DFT-PBE gives hexagonal Sc2Pb2CP2 in P-6m2 (constrained to the Sc2Cd2CP2 lattice) a total density of states (TDOS) at EF of 0.299 states/eV per atom.

DFT-r2SCAN gives Hf4CN2 in I-4m2 (-2.25% uniaxial strain along [110]) a volume of 13 Å³/atom.

PBEsol+D3(BJ) gives trigonal SbBP2 in P3m1 a DOS within ~0.4 eV of EF of 0.223 states/eV per atom.

DFT-PBE gives rhombohedral GaAlP2 in R3m (+1.5% uniaxial strain parallel to [1-100]) a mean transverse strain ε_trans of -0.340 %.

TPSS gives a two-dimensional (2D) nanosheet of La2GeBr2 a calculated Eg of 0.4 eV.

SevenNet-l3i5 (machine-learned potential) gives orthorhombic Fe2CoNi3B6 in Amm2 ((010) in-plane biaxial strain of -2.25%) an E_strain of 9.483 meV atom⁻¹ and an average of the two in-plane principal stresses (tension taken as positive) of -8.767 GPa.

DFT (LDA) gives trigonal Ge2SbGaTe5 in P3m1 a volume of 27 Å³/atom.

DFT-PBEsol predicts that SrCd3F8 in Pm-3m (at 8 GPa) has a minimum optical phonon frequency ω_min at the Γ point (imaginary modes negative) of 112.6 cm-1, a direction-averaged optical dielectric constant of 2.711, a long-wavelength index of refraction (isotropic average) of 1.646 and a refractive index difference ne − no of 0.000.

DFT-r2SCAN gives Cs2SnI6 in Fm-3m (+2% uniaxial strain along [001], other dimensions held) (remark: without LO-TO splitting) a highest Γ-point phonon frequency of 158 cm-1.

PET-OMat-S (machine-learned potential) gives Be2Ir4GaAl in R-3m (+1.6% biaxial strain in the (0001) plane) an E_strain of 7.513 meV atom⁻¹ and an average of the two in-plane principal stresses (tension taken as positive) of 5.884 GPa.

optB88-vdW predicts that GaAs has a volume of 24 Å³/atom. When it is measured, the volume is 22.59 Å³/atom (diffraction).

DFT-PBE gives tetragonal HfVSe4 in P4/mmm (remark: doubtful) a DOS within ~0.2 eV of EF of 0.354 states/eV per atom and a spin polarization near EF of 44.99 %.

WC predicts that trigonal ZrW2N3 in P-3m1 (constrained to the ZrNb2N3 lattice) has a DOS within ~0.2 eV of EF of 0.465 states/eV per atom.

DFT-PBEsol gives monoclinic Mo4HgPb in C2/m (at 3 GPa) a d_max from Hg to its first coordination shell of 3.306 angstrom and a volume change of -1.584 %.

PET-MAD-S 1.6 (machine-learned potential) gives orthorhombic RhIrO4 in Cmmm ((100) in-plane biaxial strain of -1%) an E_strain of 4.126 meV atom⁻¹ and an average of the two in-plane principal stresses (tension taken as positive) of -6.429 GPa.

MACE-MPA-0 (machine-learned potential) predicts that trigonal V3Re7 in P3m1 has a minimum optical phonon frequency ω_min at the Γ point (imaginary modes negative) of -129.4 cm-1.

DFT-PBE predicts that orthorhombic Au2S3 in Fdd2 (remark: doubtful) has a ΔEf of 0.1 eV/atom.

DFT-PBEsol predicts that CoAu3Cu2Sn6 in P-3m1 has a calculated Eg of 0.0 eV.

rVV10 predicts that orthorhombic SbB3P4 in Amm2 has a crystallographic density Dx of 2.973 g/cm^3, a mean nearest-neighbor separation of 1.979 angstrom, an a-axis length of 3.347 angstrom, a b of 14.23 angstrom, a unit-cell edge length c of 13.04 angstrom and an average distance from the Sb site to its 3 nearest neighbors of 2.361 angstrom.

GW (G₀W₀@PBE) predicts that rhombohedral PbTiO3 in R3m has a calculated lowest direct bandgap of 3.752 eV.

DFT-r2SCAN gives trigonal CoNi2Si6 in P-3m1 a volume of 13 Å³/atom.

PBE+D3(BJ) predicts that tetragonal K2CaH2Cl2 in P4/mmm (remark: without LO-TO splitting) has a highest Γ-point phonon frequency of 1208 cm-1.

DFT-PBEsol predicts that VMoB4 in Pmmm (on the lattice of NbMoB4) has a DOS within ~0.2 eV of EF of 0.540 states/eV per atom.

vdW-DF-cx predicts that rocksalt ZrN in Fm-3m has a volume of 12 Å³/atom. Experiment gives ZrN (Fm-3m) a volume of 11.99 Å³/atom (diffraction).